cubic Ga1 Mn1 Rh2 in Fm-3m, (1 1 0)-oriented surface, 4.2 Å thick layer / PBEsol+SOC (remark: doubtful: it includes the strain energy of another functional's geometry) / γ_surf: 2.11 J/m2
titanium dioxide-B / DFT (PBEsol) / average volume per atom: 11.8 Å³ per atom; vs experiment: TiO2 (P42/mnm): volume = 10.40 Å³/atom (diffraction)
rhombohedral lead sesquioxide in R-3, (11-20)-oriented surface, 11.5 Å thick layer / DFT (PBEsol) / computed direct band gap: 1.173 eV
orthorhombic Au3 Cu2 Pd3 in Immm, (1 0 0)-oriented surface, 7.8 Å thick layer / HSE12 / computed bandgap energy: 0.00 eV